## O6 Pb3 Te1 [Cmcm], on the lattice of Pb3SeO6
rev-vdW-DF2 results
mean distance to the nearest neighbour: 2.072 Å
mean distance from the Te site to its 4 nearest neighbours: 1.853 Å

## Bi1 Nb1 O6 Pb2 [Amm2]
r2SCAN results
remark: doubtful: it includes the strain energy of another functional's geometry
energy of formation: -1.79 eV/atom

## Be3 Hg1 S2 Te2 [R3m]
MACE-MPA-0 (machine-learned potential) results
volume: 21.7 Å³/atom

## CrMnPGe [Cm]
LDA results
remark: doubtful
density of states within about 0.4 eV of the Fermi level: 0.876 states/eV per atom
largest spin moment on one atom: 1.057 μB

## Si-XII, +0.5% biaxial strain in the (0001) plane
SevenNet-0 (machine-learned potential) results
remark: without LO-TO splitting
top optical phonon: 331 cm-1
measured: unstrained Si (Fd-3m): highest zone-centre phonon = 520 cm⁻¹ (Raman scattering)

## ordered Ga0.75Al0.25N [Pm], -3% biaxial strain in the (001) plane, other dimensions held
GLLB-SC results
computed band gap: 4.42 eV
measured: Ga0.75Al0.25N (alloy, amorphous): optical gap = 4.1 eV (film, from transmission cutoff near 300 nm, UV-visible transmission)

## S4 Sn1 V1 [P2/m], +0.75% biaxial strain in the (100) plane
PBE+D3(BJ) results
remark: not the ground state
lattice constant a: 5.378 Å
lattice constant b: 3.464 Å
lattice constant c: 6.322 Å
density: 4.200 g/cm³
mean distance to the nearest neighbour: 2.415 Å
shortest distance from V to its first shell of neighbours: 2.376 Å

## C1 Cu4 Sr1 Te1 [R3m]
AM05 results
energy of formation: 0.20 eV/atom

## Ta1 Ti1 [Cmmm]
PBEsol results
volume: 17.0 Å³/atom

## zinc-blende Si0.5Ge0.5
GFN1-xTB (tight binding) results
bulk modulus: 76 GPa

## Al7 Au3 Gd1 [R-3c]
MACE-MPA-0 (machine-learned potential) results
energy of formation: -0.52 eV/atom

## LaRhGe3 [I4mm]
PBEsol results
computed band gap: 0.00 eV
measured: band gap = 0 eV (a metal, no gap)

## Ga1 Sb2 Sc1 [P3m1]
PW91 results
volume: 33.3 Å³/atom

## O8 Si2 Sn1 Zr1 [Immm]
HSE06@PBE results
computed band gap: 4.32 eV

## Ca2 Cd1 Hg1 S4 [P3m1]
PBE results
bulk modulus: 43 GPa

## Bi1 Li1 S2 [P4/mmm], +1.5% biaxial strain in the (001) plane
PBE results
energy relative to the unstrained cell: 3.798 meV/atom
mean in-plane stress, positive in tension: 1.888 GPa

## lithium niobite (LiNbO2)
r2SCAN results
computed band gap: 1.84 eV

## Cr1 O6 V1 W1 [P-42_1m], +2.4% biaxial strain in the (001) plane
PBE results
net moment: 0.55 μB/atom

## Re1 S2 Se2 Ta1 [P3m1]
PBEsol results
remark: doubtful: it includes the strain energy of another functional's geometry
energy of formation: -0.64 eV/atom

## TaMnNiAl [F-43m]
PBEsol results
density of states at the Fermi level: 0.788 states/eV per atom
mean Fermi velocity: 2.967 10⁵ m/s

## L10 TiGa [P4/mmm], +2.4% uniaxial strain along [001]
PBEsol results
remark: without LO-TO splitting
top optical phonon: 262 cm-1

## Sn3Se4S2, sheet, +2% uniaxial strain in its plane, at right angles to a shortest lattice vector, other dimensions held
PBEsol results
ionization energy: 6.25 eV

## S1 Se2 Sn5 Te2 [Imm2]
PBEsol results
density: 6.225 g/cm³
mean distance to the nearest neighbour: 2.955 Å
lattice constant a: 4.268 Å
lattice constant b: 6.078 Å
lattice constant c: 21.36 Å
mean distance from the Sn site to its 6 nearest neighbours: 3.030 Å

## Br1 Cs1 H1 Tl1 [P4mm]
PBE results
hole mass (harmonic mean over directions): 0.779 m_e